DFT results

formula; space group; case; expt.; functional; remark; result
monoclinic SnGe3Se2Te2; Pm, No. 6; -; -; HSE06@PBE; -; theoretical minimum direct energy gap 0.998 eV
Ge4SSe3; P21; -2.4% uniaxial strain along [010]; GeS0.25Se0.75 (alloy, Pnma): band gap 1.27 eV (nanostructure, diffuse reflectance); rev-vdW-DF2; -; theoretical energy gap 0.60 eV
trigonal Mg3Zn5O8; P3m1, No. 156; +3% [1-100] uniaxial strain; -; HSE06@PBE; -; theoretical minimum direct energy gap 2.848 eV
monoclinic Sc2TaNbRu4Si4; Pm, No. 6; -; -; PBE; -; "cell parameter a 6.324 Å; lattice parameter b 4.011 Å; lattice constant c 7.287 Å; theoretical density 7.909 g/cm^3; mean NN distance 2.535 Å; cell angle beta (conventional cell) 90.03 deg"
rhombohedral Pb6SnS7; R-3m, No. 166; 1.5 GPa; -; PBE; -; volume 26.1 A^3/atom
Ba2TiSnO6; P4/mmm; -2% biaxial strain in the (110) plane; -; LDA; -; "cell parameter a 4.020 Å; lattice constant c 7.871 Å; theoretical density 7.018 g/cm^3; mean NN distance 2.129 Å; smallest first-neighbour distance of titanium 1.897 Å; maximum first-shell bond length around titanium 2.010 Å"
Au5Ag6Al3; P3m1; on the lattice of Au5Ag6In3; -; PBE; -; DOS within ~0.4 eV of EF 0.270 states/eV per atom
cubic MnLi; Pm-3m, No. 221; constrained to the MnV lattice; -; r²SCAN; -; "DOS within ~0.2 eV of EF 0.722 states/eV per atom; Fermi-surface average of vF 3.127 10⁵ m/s; spin polarisation in the vicinity of the Fermi level -71.89 %; largest local magnetic moment (spin contribution) 3.687 Bohr magnetons"
trigonal Ti2VCN2; P-3m1, No. 164; -; -; PBE; doubtful; lowest ω_opt(Γ) (< 0 if imaginary) 161.2 cm⁻¹
SnSi3O8; P3m1; -; -; SevenNet-0 (machine-learned potential); -; ΔEf -2.38 eV/atom
SnSiGe2; R3m; -0.8% biaxial strain in the (0001) plane; -; LDA; -; strain component in the direction normal to (0001) 0.368 %
cubic Ag3Bi; Pm-3m, No. 221; -; -; optB88-vdW; -; bulk modulus B0 76 GPa
cubic MnPtAgSn; F-43m, No. 216; -; -; r2SCAN+rVV10; doubtful: it includes the strain energy of another functional's geometry; ΔEf -0.30 eV/atom
orthorhombic ZrTi3S8; C222, No. 21; biaxial ε∥ = -1.5%, (001) plane; -; PBE; -; "DOS within ~0.4 eV of EF 0.224 states/eV per atom; strain energy 2.476 meV atom⁻¹; average in-plane normal stress (+ tensile, − compressive) -1.117 GPa"
cubic AgSrLaTeO6; F-43m, No. 216; -; -; PBE; doubtful: the gap is so narrow that the bands may be crossed or inverted; theoretical energy gap 0.09 eV
InGaAl2Sb4; R3m; -; -; PBEsol; -; lowest ω_opt(Γ) (< 0 if imaginary) 30.57 cm⁻¹
body-centered cubic Mo; -; -; "plasma energy 5.78 eV (from infrared Drude fit, optical); Mo (Im-3m): product of resistivity and mean free path 6.2 10⁻¹⁶ Ω m² (film, 295 K, by Fuchs' model, Fuchs-Sondheimer fit of resistivity against thickness)"; LDA+SOC; -; "DOS within ~0.2 eV of EF 0.642 states/eV per atom; Fermi-surface average of vF 7.682 10⁵ m/s; Drude plasma energy ħω_p averaged over directions 8.424 eV; orientationally averaged ρλ figure of merit 6.176 10⁻¹⁶ Ω m²"
Na2Cr2B2O7; P21/m; -; -; PBE+U; -; volume 11.5 A^3/atom
L12 TiZn3; Pm-3m; -; -; r²SCAN; -; "DOS within ~0.2 eV of EF 0.740 states/eV per atom; Fermi-surface average of vF 3.837 10⁵ m/s"
orthorhombic Mg2Hg2SeTe3; Fmm2, No. 42; -; -; PET-OMAD-S (machine-learned potential); -; bulk modulus B0 39 GPa
trigonal YAl2BN4; P3m1, No. 156; -; -; HSE06; -; theoretical minimum direct energy gap 3.156 eV
hexagonal HfZrN2; P-6m2, No. 187; biaxial ε∥ = +1.6%, (0001) plane; -; LDA; -; strain component in the direction normal to (0001) -0.722 %
Sr2PrMn3O9; C2/c; -; -; PBE+U; -; volume 11.8 A^3/atom
L12 ScPt3; Pm-3m; -; -; PBE; without LO-TO splitting; highest Γ-point phonon frequency 219 cm⁻¹